First-principles data

When Si4GeC3 in Cm (ε_[010] = +1.5%, uniaxial) is calculated with PBEsol+D3(BJ), the theoretical bandgap is 0.0 eV.
We ran PBE+D3 on beta-GaS in P6_3/mmc (under biaxial strain of +1.6% in the (0001) plane) and found that its theoretical bandgap is 1.2 eV. In the lab, unstrained GaS (P63/mmc) shows a band gap of 2.5 eV.
We ran DFT (PBE) on PtCoGeSi in Pmn2_1 and found that its theoretical bandgap is 0.0 eV.
We ran DFT (PBE) on Ba2HfPbO6 in P4/mmm ((001) biaxial strain, ε∥ = +3%, ε⊥ = 0) and found that its theoretical bandgap is 0.0 eV.
When GeScSbTe4 in R3m (under biaxial strain of -0.8% in the (0001) plane) is calculated with rev-vdW-DF2, the theoretical bandgap is 0.0 eV.
When LaOH in Fddd (external pressure of 9 GPa) is calculated with DFT-LDA, the theoretical bandgap is 1.8 eV.
We ran GW (G₀W₀@LDA) on WO3 in Pm-3m and found that its theoretical bandgap is 1.2 eV. Measurements on WO3 (monoclinic, P21/c) find a band gap of 2.8 eV.
When ZrI4 in P-43m is calculated with GW (G₀W₀@PBE), the theoretical bandgap is 4.2 eV.
When La2Co3 in Cmce (ε_[001] = +0.8%, uniaxial) is calculated with DFT (PBEsol), the theoretical bandgap is 0.0 eV.
We ran r2SCAN meta-GGA on MgY2O4 in I4/mmm (external pressure of 8 GPa) and found that its theoretical bandgap is 3.6 eV.
We ran LAK on Pd6GeSi2 in P-62m (uniaxial [11-20] strain of +1.5%, laterally clamped) and found that its theoretical bandgap is 0.0 eV.
We ran HSE06@PBE on B6N5P in P-62m (external pressure of 3 GPa) and found that its theoretical bandgap is 1.5 eV.
We ran GLLB-SC on HfSiO4 in F-43m (under biaxial strain of -2.25% in the (001) plane) and found that its theoretical bandgap is 9.4 eV. In experiments on unstrained HfSiO4 (amorphous), the band gap is 6.0 eV.
We ran rev-vdW-DF2 on 6H-SiC in P6_3mc (initialized in form 1 of P63mc) and found that its theoretical bandgap is 2.1 eV. Experimentally, SiC (P63mc) has a band gap of 3.02 eV (6H, 0 K, indirect).
We ran DFT (PBEsol) on Sn2PbSi in Pmm2 (ε_[010] = +0.75%, uniaxial) and found that its theoretical bandgap is 0.0 eV.
We ran AM05 on 9R Li in R-3m (ε_[0001] = +2%, uniaxial) and found that its theoretical bandgap is 0.0 eV. In the lab, unstrained Li (R-3m) shows a band gap of 0 eV (a metal, no gap).
We ran HSE06 hybrid DFT on Mo2SeTe3 in P3m1 (under biaxial strain of +0.5% in the (0001) plane) and found that its theoretical bandgap is 1.0 eV.
We ran HSE06 hybrid DFT on Pb2ZrTiO6 in Pmm2 (under biaxial strain of +1% in the (001) plane) and found that its theoretical bandgap is 3.4 eV.
When CrB in Cmcm (+1.6% biaxial strain in the (001) plane, other dimensions held) is calculated with DFT (PBEsol), the theoretical bandgap is 0.0 eV. In experiments on unstrained CrB (orthorhombic, Bf type, Cmcm), the band gap is 0 eV (metallic, no gap).
When CsHgSbSe3 in Cmc2_1 (under biaxial strain of -2% in the (100) plane) is calculated with WC, the theoretical bandgap is 0.9 eV. As measured, unstrained CsHgSbSe3 (orthorhombic) has a band gap of 1.65 eV.
When HfTi3O8 in P2/m is calculated with DFT (PBE), the theoretical bandgap is 1.9 eV.
We ran PW91 on TaNiIn2 in I4/mmm and found that its theoretical bandgap is 0.0 eV.
We ran HSE06 hybrid DFT on a 2D form of VSe2 (both in-plane lattice constants changed by +2.4%) (remark: not the ground state) and found that its theoretical bandgap is 0.0 eV.
When GeSi2O6 in C2 is calculated with MS2, the theoretical bandgap is 5.0 eV.